| Formula | Space group | System | Method | Remark | Result | observed |
|---|---|---|---|---|---|---|
| CaFe2HfO6 | R32 | - | WC | - | electronic density of states near the Fermi level (within about 0.2 eV) 0.527 states/eV per atom; near-EF spin polarization -61.64 %; largest single-site spin moment (m_max) 2.752 μ_B | - |
| GdTiO2S | P4/mmm | - | r2SCAN+rVV10 | - | net magnetic moment μ 1.38 μB/atom | - |
| YB6 | Pm-3m | - | SevenNet-l3i5 (machine-learned potential) | - | lowest zone-centre optic mode frequency (negative when imaginary) 49.40 cm^-1 | - |
| cubic perovskite strontium titanate | - | +2% uniaxial strain along [110], other dimensions held | r2SCAN+rVV10 | - | lowest zone-centre optic mode frequency (negative when imaginary) -143.5 cm^-1 | - |
| CrB4 (chromium tetraboride) | Pnnm | - | DFT-PBEsol | - | cell volume per atom 7.2 Å^3/atom | CrB4 (Immm): volume = 7.48 Å³/atom (293 K, diffraction) |
| SrAl4 | I4/mmm | - | PET-MAD-S 1.6 (machine-learned potential) | - | cell volume per atom 22.2 Å^3/atom | - |
| TiMoS4 | P2/m | +1% biaxial strain in the (001) plane | PBE+D3(BJ) | - | lattice constant a 5.659 Å; cell length b 3.273 Å; unit-cell edge length c 6.157 Å; mass per unit volume 4.165 g/cc; ⟨dNN⟩ 2.411 Å; minimum first-shell distance around Ti 2.407 Å | - |
| MoSSe | - | 2D slab, +2% biaxial strain in its plane | vdW-DF-cx | - | lowest zone-centre optic mode frequency (negative when imaginary) 199.6 cm^-1 | - |
| GaAlO3 | R32 | at 2.5 GPa | DFT-PBE | - | computed band gap 3.86 eV | GaAlO3 (alloy, R-3c): band gap = 6.45 eV (film, XPS energy-loss onset) |
| wurtzite tin carbide | - | -0.75% biaxial strain in the (0001) plane | PBE0@PBE | - | computed smallest valence-to-conduction band gap at the same k-point 2.196 eV | - |
| GaAl3N4 | C2/m | - | DFT-PBEsol | - | minimum first-shell distance around Ga 1.921 Å; maximum first-shell bond length around gallium 1.925 Å | - |
| Ca2ZnO2Cl2 | I4/mmm | at 10 GPa | DFT-r2SCAN | - | cell volume per atom 14.7 Å^3/atom | - |
| MgTlH3 | Pm-3m | +1% biaxial strain in the (110) plane | HSE06@PBE | - | computed smallest valence-to-conduction band gap at the same k-point 3.657 eV | - |
| BiSbO4 (bismuth antimonate) | Cmmm | - | vdW-DF-cx | - | cell volume per atom 14.9 Å^3/atom | BiSbO4 (C2/c): volume = 12.86 Å³/atom (293 K, diffraction) |
| CSi3O8 | P3 | - | SevenNet-l3i5 (machine-learned potential) | - | cell volume per atom 13.6 Å^3/atom | - |
| TiZrO4 | P-4m2 | - | DFT (LDA) | doubtful: it includes the strain energy of another functional's geometry | formation enthalpy -3.59 eV/atom | TiZrO4 (Pbcn): formation enthalpy = -2024.1 kJ/mol, or -3.4964 eV/atom (298 K) |